Simulation summary

Calculations on the (101) facet of tetragonal CsPbCl2Br (P4/mbm, #127) (9.4 Å thick layer) with N12-SX yield a calculated E_g^dir of 4.097 eV. In the lab, bulk CsPbCl2Br (alloy, Pnma) shows a band gap of 2.88 eV.
Calculations on the (100) facet of tetragonal RbSrCl2Br (P4/mbm, #127) (3.8 Å thick layer) with WC yield a calculated E_g^dir of 3.945 eV.
Calculations on a two-dimensional crystal of orthorhombic MoSTe (Imm2, #44) (1 ML) with TASK yield a calculated E_g^dir of 1.408 eV.
Calculations on trigonal Li3YAs2 (P-3m1, #164) with HSE06 yield a calculated E_g^dir of 1.779 eV and a hole eff. mass (directional harmonic avg.) of 0.271 m₀.
Calculations on the (010) facet of orthorhombic YCuO3 (Pbcm, #57) (6.1 Å thick layer) with HSE06 yield a calculated E_g^dir of 2.584 eV.
Calculations on CsSnS3 (P-1) with HISS yield a calculated E_g^dir of 3.385 eV. In the lab, it shows a band gap of 2.44 eV (triclinic).
With SCAN, we obtain for ScTeI (P3m1) a calculated E_g^dir of 2.056 eV.
With HSE06, we obtain for a sheet of Mo5Se8Te2 (Cm) (1 layer) a calculated E_g^dir of 1.851 eV.